Calculated properties

When Fr2CuIrC6N6 in No. 225 is calculated with r2SCAN+rVV10, the computed band gap is 1.93 eV.

We ran HSE06 on defect chalcopyrite Ga2MgSe4 and found that its computed band gap is 2.98 eV. Experiment gives Ga2MgSe4 (I-4) a band gap of 2.96 eV (defect chalcopyrite-like, tetragonal, powder, 300 K, UV-Vis-NIR diffuse reflectance).